First-principles data

We ran rVV10 on S3Se2TeZr3 in P3m1, trigonal (-2.4% biaxial strain in the (0001) plane, other dimensions held) (remark: without LO-TO splitting) and found that its ω_max(Γ) is 332 cm^-1.
When Mg2Y in P6/mmm, hexagonal is calculated with HISS, the average volume per atom is 27.1 Å3/atom. In experiments on Mg2Y (P63/mmc), the volume is 25.65 Å³/atom (diffraction).
When InPd7 in I4/mmm, tetragonal (+2% uniaxial strain along [100]) is calculated with HSE, the lowest ω_opt(Γ) (< 0 if imaginary) is 89.74 cm^-1.
When Cu2Ti in Fd-3m, cubic is calculated with DFT-LDA (remark: doubtful: it includes the strain energy of another functional's geometry), the relative total energy (P6/mmm phase taken as zero) is 132.4 meV/atom.
When HfTi3C2N2 in I4/mmm is calculated with GFN1-xTB (tight binding), the lowest ω_opt(Γ) (< 0 if imaginary) is 179.3 cm^-1.
When Ag2LiMg4 in R-3m, rhombohedral is calculated with GGA-PBEsol, the average volume per atom is 19.7 Å3/atom.
We ran GFN1-xTB (tight binding) on 4H-germanium in P6_3/mmc, hexagonal (remark: without LO-TO splitting) and found that its ω_max(Γ) is 228 cm^-1. As measured, Ge (Fd-3m) has a highest zone-centre phonon of 300 cm⁻¹ (at room temperature, by Raman spectroscopy, on intrinsic Ge).
When KRbAg2Se2 in P4mm is calculated with r²SCAN, the average volume per atom is 27.3 Å3/atom.
When CaV2O6 in C2/m (+1% uniaxial strain along [001], other dimensions held) is calculated with GGA-PBEsol, the long-wavelength index of refraction (isotropic average) is 1.962.
When HLaS2 in P2_1/m, monoclinic (-3% uniaxial strain along [100], other dimensions held) is calculated with HISS, the computed electronic band gap is 3.61 eV.
When LuTeF in R-3m is calculated with DSH, the computed electronic band gap is 1.43 eV.
When Zr2TeSe6 in C2/m is calculated with r2SCAN+rVV10, the CBM effective mass is 0.48 mₑ.